Task: estimate the DFT (r2SCAN) result for NiGeP3(010) in Cc (film 15.8 angstroms in thickness).
Answer: average DOS within approximately ±0.2 eV of the Fermi level 0.280 states/eV per atom

Task: estimate the HLE17 result for the (010) surface of CaInBr3 in Cmcm (13.8 Å film).
Answer: valence band maximum below the vacuum level 7.10 eV

Task: estimate the DFT (PBEsol) result for Li5NBr2 in Immm.
Answer: unit-cell edge length a 3.870 Å, lattice parameter b 5.978 Å, cell parameter along the c axis 11.64 Å, mass density 2.573 g/cc, nearest-neighbor distance averaged over all atoms 2.095 Å and shortest interatomic distance 1.908 Å
Experiment gives it a = 6.024, b = 11.796, c = 3.907 Å (powder X-ray diffraction, on the paper's own axes).

Q: What does DFT (r2SCAN) give for Cs2OsCl5Br(100) in I4mm (film 7.3 angstroms in thickness)?
A: The nearest-neighbor distance averaged over all atoms is 2.628 Å, the extent of the slab's atomic coordinates along the surface normal is 6.860 Å and the shortest interatomic distance is 2.319 Å.

Task: estimate the TPSS result for IrPTe(001) in P21/c (film 12.1 angstroms in thickness).
Answer: E_vac − E_CBM 4.52 eV

Q: What does EAM (force field) give for NiCu3Al(11-20) in R3m (film 5.2 angstroms in thickness)?
A: The specific surface energy is 1.62 J/m^2.

Task: estimate the DFT (r2SCAN) result for WMn2 in P63/mmc.
Answer: unit-cell edge length a 4.675 Å and cell parameter along the c axis 7.690 Å

Q: What does vdW-DF3-opt1 give for Sr2InGa3S8 in P222?
A: The calculated energy band gap is 2.60 eV.